| compound | space group | system | experiment | functional | remark | result |
|---|---|---|---|---|---|---|
| Sr2Fe3O3S2 | Pbam | - | ordered moment = 3.6 μB (for Fe, 2 K, neutron powder diffraction) | DFT (PBEsol) | - | electronic DOS in a window of about ±0.4 eV centered on the Fermi energy 0.547 states/eV per atom; DOS spin polarization near EF -43.69 %; maximum atom-resolved spin moment 3.197 Bohr magnetons |
| CrMoP2 | P-6m2 | P-6m2 order with 6% unlike pairs | - | r2SCAN+rVV10 | - | electronic DOS in a window of about ±0.4 eV centered on the Fermi energy 0.491 states/eV per atom |
| SiO2 | P6_322 | -2.4% uniaxial strain along [11-20], other dimensions held | SiO2 (amorphous): electron mass = 0.5 m_e (film, tunnelling effective mass, thermally grown thin oxide, Fowler-Nordheim tunnelling) | DFT (PBEsol) | - | electron effective mass m* 0.56 m_0 |
| CsKNaAs | P-3m1 | - | - | HSE06 hybrid DFT | - | calculated band gap 0.94 eV |
| Pd3Al | Cmmm | on the lattice of Ni3Al | - | DFT (PBEsol) | - | ⟨dNN⟩ 2.446 Å; mean Pd-site bond distance (CN = 12) 2.505 Å |
| Ir2Cu2Al3 | I4mm | - | - | MS-B86bl | - | electronic DOS in a window of about ±0.2 eV centered on the Fermi energy 0.218 states/eV per atom |
| AlB2 | P6/mmm | +1% uniaxial strain along [1-100] | - | DFT-LDA | - | electronic DOS in a window of about ±0.2 eV centered on the Fermi energy 0.122 states/eV per atom; strain energy per atom 1.470 meV per atom; uniaxial stress (+ tensile, − compressive) 5.731 GPa |
| LiCo2IO6 | R3 | +1.5% biaxial strain in the (10-10) plane | - | DFT (PBEsol) | - | strain energy per atom 2.719 meV per atom; mean in-plane normal stress in the tension-positive convention 3.246 GPa |
| In2Al5P5As2 | R3m | - | - | MACE-MPA-0 (machine-learned potential) | - | mean atomic volume 23.0 Å^3/atom |
| C2H3N | P2_1/c | at 3 GPa | C2H3N (P21/c) at ambient pressure: volume = 9.72 Å³/atom (293 K, diffraction) | r2SCAN+D3(BJ)-ATM | - | mean atomic volume 8.3 Å^3/atom |
| RuCu3Al8 | C222 | +2.4% biaxial strain in the (010) plane | - | DFT (PBEsol) | doubtful | strain energy per atom 7.459 meV per atom |
| Pb4SnS4Te | I4mm | - | - | r2SCAN meta-GGA | - | harmonic average of the effective mass of holes over crystal directions 0.325 m_0 |
| SnTiBr6 | C2/m | - | - | PET-OMat-S+D3(BJ) (machine-learned potential) | - | B0 18 GPa |
| 1T-TiSe2 | - | +1.5% uniaxial strain along [11-20] | unstrained TiSe2 (1T, normal state (1x1x1), P-3m1): band gap = 0.07 eV (300 K, earlier equilibrium experiments) | DFT (PBEsol) | - | calculated band gap 0.00 eV |
| GaNbO4 | C2/m | - | - | DFT-LDA | doubtful | harmonic average of the effective mass of holes over crystal directions 2.485 m_0 |
| Cd2MnO3 | P-3m1 | - | - | PET-OMat-S (machine-learned potential) | - | B0 129 GPa |
| AlInCr2O8 | P-3m1 | on the lattice of ScInCr2O8 | - | DFT (PBEsol) | - | ⟨dNN⟩ 1.781 Å; mean Al-site bond distance (CN = 6) 1.933 Å |
| Cd2Zn2Hg2S3Se3 | P1 | P1 order with 75% unlike pairs | - | vdW-DF-cx | doubtful: it includes the strain energy of another functional's geometry | ΔE relative to the Cm configuration -10.38 meV per atom |
| MgCd3SeTe3 | P3m1 | - | - | LDA (VWN) | - | harmonic average of the effective mass of holes over crystal directions 0.177 m_0 |
| TiCo4Al3 | I4/mmm | - | - | r2SCAN meta-GGA | - | net magnetization 0.17 μB per atom |
| In5AlSb3As3 | P3m1 | - | - | revPBE0 | - | mean atomic volume 31.0 Å^3/atom |
| Ga4TiO8 | C2/m | at 4 GPa | - | r2SCAN meta-GGA | - | first-shell O bond distance (max.) 2.051 Å; relative volume change -2.349 % |
| In3AlP4 | R-3m | +3% uniaxial strain along [0001] | - | r2SCAN meta-GGA | doubtful | electronic DOS in a window of about ±0.2 eV centered on the Fermi energy 0.457 states/eV per atom; strain energy per atom 5.746 meV per atom |
| MoNi3 | R-3m | - | MoNi3 (Pmmn): volume = 11.90 Å³/atom (diffraction) | HSE06 hybrid DFT | - | mean atomic volume 12.4 Å^3/atom |